Calculated properties

Compound, Space group, measured, Functional, Result
Mg4CuZn, I422, -, PET-OMat-S (machine-learned potential), elastic constant C44 28.40 GPa; Poisson's ratio (Hill average) 0.328
BiSBr, P3m1, "BiSBr (Pnma): smallest direct gap 2.25 eV (nanostructure, optical absorption)", r2SCAN+rVV10, calculated smallest direct gap 1.999 eV